Calculated properties

Compound  Space group  Functional  Remark  Result  experiment
TiPt2Al4  R-3m  GGA-PBEsol  -  density of states within about 0.2 eV of the Fermi level 0.579 states/eV per atom; spin polarisation near the Fermi level 54.24 %; largest spin moment on one atom 0.483 μB  -
Au2CdPbS3Te  Cm  DFT-LDA  doubtful: the cell's symmetry or starting geometry may have kept it from a lower structure  density of states within about 0.2 eV of the Fermi level 0.484 states/eV per atom  -
TaPd  R-3m  SCAN  -  density of states within about 0.2 eV of the Fermi level 0.778 states/eV per atom; mean Fermi velocity 5.229 10⁵ m/s; energy relative to the P4/nmm structure 246.1 meV/atom  -
CrRh  Pmma  LAK  -  density of states within about 0.2 eV of the Fermi level 1.040 states/eV per atom; mean Fermi velocity 3.523 10⁵ m/s  -
Zr3Ti3Ta2N2  Fmmm  HSE  -  density of states within about 0.2 eV of the Fermi level 0.486 states/eV per atom  -
TaRu2Ni3Al4  P4mm  DFT-LDA  -  density of states within about 0.2 eV of the Fermi level 0.545 states/eV per atom  -
UAu2Si2  P4/nmm  HSE  not the ground state  density of states within about 0.2 eV of the Fermi level 0.248 states/eV per atom; spin polarisation near the Fermi level 10.36 %; largest spin moment on one atom 2.764 μB  UAu2Si2 (tetragonal ThCr2Si2 type, I4/mmm): ordered moment 0.9 μB (single crystal, for U, 2 K, single-crystal neutron diffraction with bulk magnetization)
CrGa  P4/nmm  HSE  -  density of states within about 0.2 eV of the Fermi level 0.328 states/eV per atom; mean Fermi velocity 5.251 10⁵ m/s; shear modulus (Hill average) 93.71 GPa; Young's modulus (Hill average) 237.1 GPa; elastic constant C11 307.0 GPa; elastic constant C12 105.5 GPa  -